SevenNet-l3i5 (machine-learned potential) run on Cu2InCd3Mg2 [C222] (remark: doubtful: it relaxed to a cell whose proportions differ from the given one's by over 8%; without LO-TO splitting) finished: highest-frequency Γ mode without LO–TO splitting = 252 cm-1
SevenNet-l3i5 (machine-learned potential) run on IrRu2O6 [P-3m1] finished: cell volume per atom = 10 Å^3/atom
GAM run on SnMnSr [P4/nmm], 1 GPa finished: maximum local spin moment = 4.127 μ_B
PET-OMAD-S (machine-learned potential) run on ZnO [P3m1], ε_biax = +2.4% in the (0001) plane finished: cell volume per atom = 12 Å^3/atom [observed: unstrained ZnO (P63mc): volume = 11.80 Å³/atom (diffraction)]
DFT-HSE06 run on TaBaO2 [C2/m] finished: DOS within ~0.2 eV of E_F = 0.541 states/eV per atom, mean carrier speed at the Fermi energy = 4.654 10⁵ m/s
DFT-HSE06 run on pyrochlore-type Zr2La2O7, ε_biax = +2% in the (001) plane finished: theoretical E_g (direct) = 5.507 eV, reciprocal of the direction-averaged inverse hole effective mass = 0.799 m_0, E_strain = 10.75 meV per atom, mean biaxial stress (tension positive) = 5.920 GPa
DFT-PBEsol run on Lu2O3 [R-3c] finished: static dielectric constant ε_0 = 15 [observed: Lu2O3 (Ia-3): static permittivity = 12.9 (293 K, at 0.5 to 1.5 MHz)]
DFT-PBEsol run on AlIn3Sc2N6 [P3m1], ε_biax = +2.4% in the (0001) plane finished: cell volume per atom = 12 Å^3/atom
DFT-HSE06 run on C2H12B2N2 [P21/c] (remark: doubtful) finished: conduction-band effective mass = 1.23 m_0
DFT-HSE06 run on Y3P2Bi [P-3m1], fixed Y3As2Bi cell finished: DOS within ~0.4 eV of E_F = 0.149 states/eV per atom
DFT-r2SCAN run on Ti2NbSiC4 [P3m1] finished: DOS within ~0.2 eV of E_F = 0.437 states/eV per atom
rev-vdW-DF2 run on 1T-ZrSe2 [P-3m1] finished: Hill shear modulus = 24.18 GPa, VRH Young's modulus = 58.45 GPa, elastic constant C11 = 109.2 GPa, elastic constant C12 = 22.30 GPa, elastic constant C13 = 8.67 GPa
revTPSS run on Mg2SnSiN4 [Ama2] (remark: doubtful: it includes the strain energy of another functional's geometry) finished: configurational energy (I-42m ordering taken as zero) = 36.35 meV per atom
HSEsol run on CCl3F3Ge [C2/m] (remark: doubtful) finished: conduction-band effective mass = 2.38 m_0
DFT-PBEsol run on AgGdOS [P4/nmm] finished: mass density = 7.781 g cm⁻³, ⟨d_NN⟩ = 2.453 Å, lattice constant a = 3.895 Å, lattice parameter c = 8.810 Å, ⟨d_NN⟩ (S site, 4-fold coordination) = 2.646 Å
TASK run on HgSe [P3221], +2.4% strain along [1-100], no Poisson relaxation finished: reciprocal of the direction-averaged inverse hole effective mass = 1.405 m_0 [observed: unstrained HgSe (zinc blende, F-43m): hole mass = 0.78 m_e]
DFT-r2SCAN run on WZr2Si2 [P4/mbm], ε_biax = +2.4% in the (001) plane finished: DOS within ~0.2 eV of E_F = 0.302 states/eV per atom, E_strain = 20.67 meV per atom, mean biaxial stress (tension positive) = 7.818 GPa
DFT-r2SCAN run on Mo4Ru3 [I4/mmm], fixed W3Mo4 cell finished: ⟨d_NN⟩ = 2.654 Å, ⟨d_NN⟩ (Ru site, 8-fold coordination) = 2.768 Å
B3LYP run on C4O2Se4 [P21/c] finished: theoretical band gap = 3.8 eV
DFT-HSE06 run on NbCsCl6 [R-3m] finished: ΔE_f = -1.6 eV/atom
DFT-r2SCAN run on Nb4Ni [C2/m] finished: mass density = 8.669 g cm⁻³, ⟨d_NN⟩ = 2.690 Å, lattice constant a = 13.24 Å, b = 4.626 Å, lattice parameter c = 2.715 Å, β angle of the conventional unit cell = 97.50 °
DFT-PBEsol run on Pd5Ni5V2 [Pmmm] finished: reflectance (589 nm) = 72.30 %, refractive index at a wavelength of 589 nm = 3.099, optical constant k at λ = 589 nm = 5.286, refractive index at a wavelength of 193 nm = 1.042, optical constant k at λ = 193 nm = 2.005
DFT-r2SCAN run on Na2YBiO4 [P2/m] finished: reciprocal of the direction-averaged inverse hole effective mass = 1.048 m_0
PET-MAD-S 1.6 (machine-learned potential) run on Ba2TlSbO6 [P4/mmm], P4/mmm order with 33% unlike pairs finished: cell volume per atom = 15 Å^3/atom